Computed values

tetragonal In₂GaSb₃ (I4̄m2, #119) was studied in PET-MAD-S 1.6 (machine-learned potential), where its elastic constant C44 equals 31.82 GPa, its Poisson's ratio (Hill average) equals 0.269, its Vickers hardness (empirical estimate) equals 3.626 GPa, its longitudinal speed of sound in a polycrystal equals 3.687 km/s, its transverse speed of sound in a polycrystal equals 2.074 km/s and its elastic Debye temperature equals 214.3 K.
Within GFN1-xTB (tight binding), InGa2P2As (P3m1) is found to have an elastic constant C44 of 26.34 GPa, a Poisson's ratio (Hill average) of 0.305, a Vickers hardness (empirical estimate) of 4.471 GPa, a longitudinal speed of sound in a polycrystal of 4.814 km/s, a transverse speed of sound in a polycrystal of 2.549 km/s and an elastic Debye temperature of 295.1 K.
Within PET-MAD-S 1.6 (machine-learned potential), tetragonal GeSn₂N₄ (I4̄2d, #122) is found to have an elastic constant C44 of 100.4 GPa, a Poisson's ratio (Hill average) of 0.263 and a Vickers hardness (empirical estimate) of 9.443 GPa.
Within PET-OMAD-S (machine-learned potential), trigonal GaBN₂ (P3m1, #156) is found to have an elastic constant C44 of 127.1 GPa, a Poisson's ratio (Hill average) of 0.274, a Vickers hardness (empirical estimate) of 19.40 GPa, a longitudinal speed of sound in a polycrystal of 8.866 km/s, a transverse speed of sound in a polycrystal of 4.946 km/s and an elastic Debye temperature of 800.8 K.
tetragonal Mn₂Fe₂CoNi₃ (P4mm, #99) was studied in MEAM (force field), where its elastic constant C44 equals 76.03 GPa, its Poisson's ratio (Hill average) equals 0.338, its longitudinal speed of sound in a polycrystal equals 5.628 km/s, its transverse speed of sound in a polycrystal equals 2.782 km/s and its elastic Debye temperature equals 411.4 K.
Within rev-vdW-DF2, rock-salt HfN (Fm3̄m, #225) is found to have an elastic constant C44 of 128.0 GPa, a Poisson's ratio (Hill average) of 0.248, a longitudinal speed of sound in a polycrystal of 5.995 km/s, a transverse speed of sound in a polycrystal of 3.471 km/s and an elastic Debye temperature of 508.6 K. Experiment gives it a C44 of 150 GPa (295 K, neutron scattering), a Poisson's ratio of 0.25 (cubic) and a Debye temperature of 421 K (B1, calorimetric, computed per mole of metal atoms only, low-temperature specific heat).
TiNbH4 (R-3m) was studied in PET-OMat-S (machine-learned potential), where its elastic constant C44 equals 28.85 GPa.
LuNiFeO4 (R3m) was studied in PET-OMat-S (machine-learned potential), where its elastic constant C44 equals 67.35 GPa, its Poisson's ratio (Hill average) equals 0.341, its longitudinal speed of sound in a polycrystal equals 5.715 km/s, its transverse speed of sound in a polycrystal equals 2.809 km/s and its elastic Debye temperature equals 406.8 K.
Within LDA, tetragonal ScGaN₂ (P4/mmm, #123) (cell parameters taken from ScInN₂) is found to have an elastic constant C44 of 130.5 GPa.
Within rigid-ion Morse (force field), tetragonal Ba₄CaO₅ (I4/mmm, #139) is found to have an elastic constant C44 of 19.45 GPa.
Within PET-OMat-S (machine-learned potential), trigonal Zn₂SSe (P3m1, #156) is found to have an elastic constant C44 of 25.35 GPa, a Poisson's ratio (Hill average) of 0.295, a longitudinal speed of sound in a polycrystal of 4.698 km/s, a transverse speed of sound in a polycrystal of 2.534 km/s and an elastic Debye temperature of 300.9 K.
Within GFN1-xTB (tight binding), trigonal Ga₂PAs (P3m1, #156) is found to have an elastic constant C44 of 29.85 GPa, a Poisson's ratio (Hill average) of 0.272, a Vickers hardness (empirical estimate) of 5.092 GPa, a longitudinal speed of sound in a polycrystal of 4.956 km/s, a transverse speed of sound in a polycrystal of 2.772 km/s and an elastic Debye temperature of 322.1 K.
wurtzite CdSe (P6₃mc, #186) was studied in MACE-MPA-0 (machine-learned potential), where its elastic constant C44 equals 11.23 GPa, its Poisson's ratio (Hill average) equals 0.350, its longitudinal speed of sound in a polycrystal equals 3.288 km/s, its transverse speed of sound in a polycrystal equals 1.580 km/s and its elastic Debye temperature equals 169.6 K. In experiments on CdSe (P63mc), the C44 is 13.2 GPa (at room temperature, on a single crystal), the Poisson's ratio is 0.37, the longitudinal speed of sound is 3.57 km/s (single crystal, low temperature, resonant Brillouin scattering), the transverse speed of sound is 1.54 km/s (300 K) and the Debye temperature is 181 K.
Within SevenNet-0 (machine-learned potential), Li6CdGa5 (P3m1) is found to have an elastic constant C44 of 3.58 GPa, a Poisson's ratio (Hill average) of 0.437, a longitudinal speed of sound in a polycrystal of 3.041 km/s, a transverse speed of sound in a polycrystal of 1.016 km/s and an elastic Debye temperature of 137.0 K.
Within PBEsol, Cr (Im-3m) is found to have an elastic constant C44 of 115.4 GPa, a Poisson's ratio (Hill average) of 0.283, a longitudinal speed of sound in a polycrystal of 7.846 km/s, a transverse speed of sound in a polycrystal of 4.314 km/s and an elastic Debye temperature of 640.5 K. In the lab, it shows a C44 of 99 GPa (bcc, 298 K), a Poisson's ratio of 0.21 (293 K), a longitudinal speed of sound of 6.65 km/s (polycrystal, 293 K), a transverse speed of sound of 3860 m/s, or 3.86 km/s and a Debye temperature of 630 K (compiled low-temperature limit).
hexagonal HfCrN₂ (P6̄, #174) was studied in PET-OMat-S (machine-learned potential) (remark: not the ground state), where its elastic constant C44 equals 105.1 GPa, its Poisson's ratio (Hill average) equals 0.300, its longitudinal speed of sound in a polycrystal equals 6.050 km/s, its transverse speed of sound in a polycrystal equals 3.233 km/s and its elastic Debye temperature equals 487.8 K.
Within MACE-MPA-0 (machine-learned potential), tetragonal Ta₅Nb₅Si₆ (I4̄, #82) is found to have an elastic constant C44 of 134.9 GPa, a Poisson's ratio (Hill average) of 0.280, a longitudinal speed of sound in a polycrystal of 6.614 km/s, a transverse speed of sound in a polycrystal of 3.659 km/s and an elastic Debye temperature of 481.8 K.
TiRh2Al (P4/mmm) was studied in MACE-MPA-0 (machine-learned potential) (remark: doubtful: the cell is unstable against strain in DFT), where its elastic constant C44 equals 79.45 GPa, its Poisson's ratio (Hill average) equals 0.385, its longitudinal speed of sound in a polycrystal equals 5.584 km/s, its transverse speed of sound in a polycrystal equals 2.411 km/s and its elastic Debye temperature equals 334.9 K.
rhombohedral BaHgO₂ (R3̄m, #166) was studied in SevenNet-l3i5 (machine-learned potential), where its elastic constant C44 equals 2.82 GPa.
B2 ScCd (Pm3̄m, #221) (external pressure of 1 GPa) was studied in r2SCAN, where its elastic constant C44 equals 65.97 GPa, its Poisson's ratio (Hill average) equals 0.292, its longitudinal speed of sound in a polycrystal equals 4.601 km/s, its transverse speed of sound in a polycrystal equals 2.495 km/s and its elastic Debye temperature equals 298.0 K.
trigonal PtPd₂NiSi₂ (P3m1, #156) was studied in PET-OMat-S (machine-learned potential), where its elastic constant C44 equals 61.96 GPa, its Poisson's ratio (Hill average) equals 0.354, its longitudinal speed of sound in a polycrystal equals 4.695 km/s, its transverse speed of sound in a polycrystal equals 2.232 km/s and its elastic Debye temperature equals 305.8 K.
Within SevenNet-l3i5 (machine-learned potential), tetragonal Mg₂SnPI₃ (P4/mmm, #123) is found to have an elastic constant C44 of 19.10 GPa.
Within MACE-MPA-0 (machine-learned potential), Zn2SeTe (P-6m2) is found to have an elastic constant C44 of 4.16 GPa, a Poisson's ratio (Hill average) of 0.434, a longitudinal speed of sound in a polycrystal of 3.374 km/s, a transverse speed of sound in a polycrystal of 1.153 km/s and an elastic Debye temperature of 139.9 K.
KYCo2O6 (P4/mmm) was studied in MACE-MPA-0 (machine-learned potential), where its elastic constant C44 equals 79.03 GPa, its Poisson's ratio (Hill average) equals 0.321, its longitudinal speed of sound in a polycrystal equals 6.539 km/s, its transverse speed of sound in a polycrystal equals 3.361 km/s and its elastic Debye temperature equals 503.3 K.